DFT results

HSE06@PBE run on GeO8Si2Sn (Pm) finished: theoretical smallest direct gap = 4.303 eV
PBE run on CaZn2Sb2 (calcium zinc antimonide) (P-3m1) finished: density of states within about 0.2 eV of the Fermi level = 0.043 states/eV per atom
HSE06 run on In3AlP4 (P3m1) finished: theoretical smallest direct gap = 1.827 eV [observed: In3AlP4 (alloy, P63mc): band gap 2.05 eV (nanostructure, 300 K, cathodoluminescence)]
HSE06@PBE run on SnS2 (stannic sulfide), atomically thin sheet, isotropic in-plane strain of +3% finished: electron affinity = 5.1 eV
PBE+D3(BJ) run on HgZnCl4, sheet finished: electron affinity = 5.0 eV
r²SCAN run on RbC8 (rubidium graphite) (Fddd), under 8 GPa pressure finished: volume = 12 Å³ per atom
PBE run on LaCuZr2O6 (lanthanum copper zirconium oxide) (P4/mmm) finished: elastic constant C33 = 293.3 GPa, elastic constant C44 = 19.75 GPa, Poisson's ratio (Hill average) = 0.367, longitudinal speed of sound in a polycrystal = 6.225 km/s, transverse speed of sound in a polycrystal = 2.849 km/s, elastic Debye temperature = 396.9 K
PBEsol run on AgCu3O2 (silver copper oxide) (R-3m) finished: volume = 14 Å³ per atom